| Crystal | Symmetry | Case | measured | Functional | Remark | Result |
|---|---|---|---|---|---|---|
| CuPt-ordered AlGaAs₂ | - | - | - | GGA-PBE | - | cell volume per atom 23.6 Å3/atom |
| cubic BaTiO₃ | Pm-3m | fixed PbTiO₃ cell | unstrained BaTiO3 (Pm-3m): band gap 3.41 eV (thermal gap from high-temperature equilibrium conductivity (above 600 C), conductivity minimum vs PO2) | GW (G₀W₀@PBE) | - | calculated VBM–CBM gap 3.19 eV |
| tetragonal InAlP₂ | P-4m2 | (001) in-plane biaxial strain of +1% | - | PET-OMAD-S (machine-learned potential) | - | strain energy per atom 1.391 meV atom⁻¹; mean in-plane stress (negative in compression) 0.969 GPa |
| B20 PtAl | P2₁3 | at p = 12 GPa | - | GGA-PBE | - | cell volume per atom 14.1 Å3/atom |
| orthorhombic CdSn₂ZnO₄ | Imm2 | at p = 3 GPa | - | r2SCAN+rVV10 | doubtful | harmonic average of the effective mass of holes over crystal directions 0.440 mₑ |
| tetragonal CrZn₃Tl₂Se₄ | P-4m2 | - | - | rev-vdW-DF2 | - | density of states within about 0.2 eV of the Fermi energy 0.430 states/eV per atom; spin polarization ratio near the Fermi energy -8.12 %; max. atomic spin moment m_s 3.619 Bohr magnetons |
| Hg4Zn4S7Se | P3m1 | -1.5% uniaxial strain along [0001] | - | HSE06 | - | calculated VBM–CBM gap 1.12 eV |
| HfSiC2 | P3m1 | - | - | PBE0@PBE | - | calculated VBM–CBM gap 2.53 eV |
| tetragonal Zn₂TeS | P4/mmm | - | - | PET-OMAD-S (machine-learned potential) | - | cell volume per atom 19.5 Å3/atom |
| InGeSbTe4 | I-4m2 | at 2 GPa | - | GGA-PBEsol | - | cell volume per atom 28.9 Å3/atom |
| LiSnNO | Pca21 | - | - | MACE-MPA-0 (machine-learned potential) | - | bulk modulus B 63 GPa |
| LN-type ZnTiO₃ | - | - | ZnTiO3 (R-3): formation enthalpy -309.1 kcal/mol (298 K) | LAK | doubtful: it includes the strain energy of another functional's geometry | E_form -2.73 eV atom⁻¹ |
| orthorhombic CdSn₃S₃Te | Pmm2 | - | - | GGA-PBEsol | - | E_form -0.38 eV atom⁻¹ |
| monoclinic GeSi₂ | Cm | uniaxially strained by -0.8% along [010] | - | GGA-PBE | - | harmonic average of the effective mass of holes over crystal directions 0.249 mₑ; strain energy per atom 0.659 meV atom⁻¹; uniaxial stress σ (positive in tension) -1.098 GPa |
| rhombohedral Ru₂MnO₆ | R-3m | - | - | r²SCAN | - | max. atomic spin moment m_s 4.580 Bohr magnetons |
| tetragonal NiAl₂ | I4/mmm | shear strain of +2.25% between the [001] and [100] directions | - | GGA-PBEsol | - | average nearest-neighbour interatomic distance 2.520 Å; minimum first-shell distance around Al 2.515 Å; maximum first-shell bond length around aluminum 2.729 Å |
| orthorhombic tridymite (SiO2) | C2221 | - | volume 15.08 Å³/atom (diffraction) | Tersoff (force field) | - | cell volume per atom 15.7 Å3/atom |
| monoclinic AlTaO₄ | C2/m | - | - | GGA-PBE | - | minimum first-shell distance around Al 1.834 Å; maximum first-shell bond length around aluminum 2.000 Å |
| hexagonal BN | P-6m2 | - | BN (hexagonal, P63/mmc): highest zone-centre phonon 1370 cm⁻¹ (Lorentz oscillator parameters from literature infrared data) | rev-vdW-DF2 | without LO-TO splitting | maximum zone-center phonon frequency (no LO-TO splitting) 1345 1/cm |
| CsTlHfF6 | P3m1 | - | - | PET-MAD-S 1.6 (machine-learned potential) | - | E_form -3.46 eV atom⁻¹ |
| orthorhombic Ni₃In₃Sn₂ | Pmm2 | - | - | optB88-vdW | - | E_form 0.19 eV atom⁻¹ |
| trigonal CoNiSbI | P3m1 | - | - | GGA-PBEsol | - | density of states within about 0.2 eV of the Fermi energy 0.799 states/eV per atom; average Fermi velocity 2.280 10⁵ m/s; spin polarization ratio near the Fermi energy -29.10 %; max. atomic spin moment m_s 1.688 Bohr magnetons |
| tetragonal Ta₃Hf₂C₅ | I4/mmm | fixed Ta₃Ti₂C₅ cell | - | GGA-PBEsol | - | density of states within about 0.2 eV of the Fermi energy 0.265 states/eV per atom |
| cubic TiAgCu₂ | Fm-3m | - | - | SCAN | - | density of states within about 0.2 eV of the Fermi energy 0.713 states/eV per atom; average Fermi velocity 3.607 10⁵ m/s |
| hexagonal NbSSe | P6₃mc | - | - | PBE+D3(BJ) | - | ρ 5.631 g/cm^3; average nearest-neighbour interatomic distance 2.507 Å; unit cell dimension a 3.361 Å; c lattice constant 12.30 Å; mean bond length between the Nb site and its 6 nearest neighbours 2.531 Å |
| orthorhombic Ta₂O₅ | Cmmm | biaxially strained by -1.5% in the (010) plane, cell otherwise fixed | - | PET-MAD-S 1.6 (machine-learned potential) | - | strain energy per atom 11.37 meV atom⁻¹; mean in-plane stress (negative in compression) -9.131 GPa |
| monoclinic Ta₄Se₅S₃ | Cm | - | - | vdW-DF-cx | - | density of states within about 0.4 eV of the Fermi energy 0.603 states/eV per atom |
| monoclinic Pt₄S₃Se₃Te₂ | Pm | - | - | TPSS | doubtful: it includes the strain energy of another functional's geometry | E_form -0.27 eV atom⁻¹ |
| orthorhombic TiSO₅ | Pnma | - | TiSO5 (phase not stated): formation enthalpy -1637 kJ/mol (298 K) | GGA-PBE | - | E_form -2.04 eV atom⁻¹ |
| trigonal Ga₄N₃As | P3m1 | uniaxially strained by +3% along [1-100] | - | LDA | - | cell volume per atom 13.6 Å3/atom |
| wurtzite GaN | P6₃mc | - | volume 11.52 Å³/atom (diffraction) | GGA-PBEsol | - | cell volume per atom 11.5 Å3/atom |
| hexagonal Mn₄Bi₃As | P-6m2 | fixed Mn₄Sb₃As cell | - | GGA-PBE | - | magnetic moment 1.55 Bohr magnetons per atom |